Simulation summary

## tetragonal PdS, at 3 GPa
HSE03 results
computed smallest direct gap: 0.879 eV
experiment: PdS (P42/m) at ambient pressure: optical gap 1.6 eV (at an unstated temperature)